First-principles data

PBEsol+D3 gives a nanosheet of In2Te3 (at the lattice parameters of Sb2Te3) a valence band maximum below the vacuum level of 4.86 eV.
DFT-PBEsol predicts that Cs2CuF4 in I4/mmm (at 2 GPa) has a cell parameter a of 4.194 Å, a c lattice constant of 13.93 Å, a D_calc of 5.496 g cm⁻³, an average nearest-neighbor distance of 2.267 Å and a Cu-site bond length averaged over the 6 nearest neighbours of 2.042 Å. When Cs2CuF4 (K2NiF4 type, I4/mmm) at ambient pressure is measured, a = 4.403, c = 14.032 Å (diffraction).
MACE-MPA-0 (machine-learned potential) gives NiO in Fm-3m, cubic ((001)-plane biaxial strain: +1%) (remark: not the ground state) a volume per atom of 9.7 A^3/atom. When unstrained NiO (Fm-3m) is measured, the volume is 9.08 Å³/atom (diffraction).
PET-MAD-S 1.6 (machine-learned potential) gives CdZn6Se3Te4 in R3m, rhombohedral ((0001)-plane biaxial strain: +1%) a volume per atom of 27.2 A^3/atom.
DFT-PBE gives ZrNiAl-type YPdAl a cell parameter a of 7.174 Å, a c lattice constant of 4.059 Å, a D_calc of 6.122 g cm⁻³, an average nearest-neighbor distance of 2.787 Å, a minimum distance from Y to its nearest neighbors of 2.962 Å and a longest Y–X distance (X = first-shell neighbor) of 3.292 Å. In experiments on it, a = 7.22, c = 3.943 Å (300 K, X-ray powder diffraction).
DFT-r2SCAN gives WCS in C2/m, monoclinic (P = 10 GPa) a longest W–X distance (X = first-shell neighbor) of 2.172 Å and a volume strain ε_V of -3.800 %.
MS2 gives Ca2SnGeF8 in P4mm (on the lattice of Sr2SnGeF8) a calculated minimum vertical band gap of 4.088 eV.
DFT-PBE gives K3RbSeS4 in R3m, rhombohedral a cell parameter a of 9.446 Å, a c lattice constant of 11.34 Å, a D_calc of 2.330 g cm⁻³ and an average nearest-neighbor distance of 2.782 Å.
revPBE+D3(BJ) gives CdPbSeTe in P3m1, trigonal a hole effective mass (harmonic mean over directions) of 0.379 m_e.
DFT (LDA) gives Co2FeGa in Fm-3m, cubic a magnetization M of 1.22 μ_B/atom. In the lab, Co2FeGa (Fm-3m) shows a saturation moment per atom of 1.26 μB.
HSE06@PBE predicts that YAlO3 in R32 has a calculated band-gap energy of 6.07 eV.
DFT-PBEsol predicts that YC6 in Pm-3m, cubic has a volume per atom of 8.9 A^3/atom.
PBE+D3(BJ) predicts that WMoSe2Te2 in P-6m2, hexagonal has an E_f of -0.35 eV per atom.
PET-OMat-S (machine-learned potential) predicts that ordered GeS1.25Te0.75 in Cm, monoclinic (remark: doubtful: it relaxed to a cell whose proportions differ from the given one's by over 8%; without LO-TO splitting) has a top zone-centre optical mode of 316 cm⁻¹.
PW91 predicts that Ag2AuBr3 in P-3m1, trigonal (remark: doubtful) has a near-Fermi-level density of states (DOS, window half-width ≈ 0.2 eV) of 0.038 states/eV per atom.
DFT (LDA) predicts that Cs2PbSnI6 in P4/m (at 2 GPa) has a volume strain ε_V of -7.632 %.
PBE+D3(BJ) predicts that AgGaSeTe in P3m1, trigonal (at the lattice parameters of InGaSeTe) has a near-Fermi-level density of states (DOS, window half-width ≈ 0.2 eV) of 0.686 states/eV per atom.
DFT (LDA) gives Re2O4Cl5 in P1, triclinic (remark: doubtful) a hole effective mass (harmonic mean over directions) of 5.907 m_e.
DFT (LDA) predicts that Y2InN3 in I4/mmm, tetragonal has a volume per atom of 13.5 A^3/atom.
DFT-PBEsol predicts that Ta3VSe10 in Cm, monoclinic has a D_calc of 5.833 g cm⁻³, an average nearest-neighbor distance of 2.394 Å, a cell parameter a of 12.30 Å, a cell parameter along the b axis of 6.589 Å, a c lattice constant of 10.94 Å and a β (conventional cell) of 117.3 °.
DFT (LDA) predicts that PbNi2O3 in Cmmm, orthorhombic (P = 2 GPa) (remark: doubtful) has a volume per atom of 12.5 A^3/atom.
SCAN gives B4 MgO (P = 1.5 GPa) a conduction-band effective mass of 0.37 m_e.
DFT-PBE gives Ta2NbW2C5 in R-3m, rhombohedral (P = 10 GPa) a volume per atom of 10.7 A^3/atom.
PET-OMat-S (machine-learned potential) predicts that ordered AlP0.5As0.5 in P3m1, trigonal has a volume per atom of 22.2 A^3/atom.
DFT-PBE predicts that Fe3GaBi in R-3m, rhombohedral ((0001)-plane biaxial strain: +1.6%) has a magnetization M of 1.30 μ_B/atom.
Stillinger-Weber (force field) gives ordered Hg0.8Zn0.2S in R3m, rhombohedral ((10-10)-plane biaxial strain: -1.6%) a volume per atom of 23.6 A^3/atom.
HSE06@PBE predicts that a nanosheet of La2GeBr2 (+1.6% equibiaxial in-plane strain) has a valence band maximum below the vacuum level of 4.81 eV.
DFT-PBEsol predicts that Ga3AlAs3Sb in Cm, monoclinic has a minimum distance from As to its nearest neighbors of 2.433 Å and a longest As–X distance (X = first-shell neighbor) of 2.497 Å.
PBE0@PBE predicts that ZrGeSi2O8 in P2/m, monoclinic ((100)-plane biaxial strain: -1%) has a calculated minimum vertical band gap of 4.137 eV.
rev-vdW-DF2 predicts that Zr3CN2 in P-3m1, trigonal (biaxially strained by +1.5% in the (11-20) plane, cell otherwise fixed) has a near-Fermi-level density of states (DOS, window half-width ≈ 0.2 eV) of 0.321 states/eV per atom.
DFT-PBE gives BaSrHf2O6 in P4/mmm, tetragonal ((001)-plane biaxial strain: -0.8%) a volume per atom of 14.3 A^3/atom.
DFT-PBE gives a nanosheet of WTe2 a valence band maximum below the vacuum level of 4.59 eV.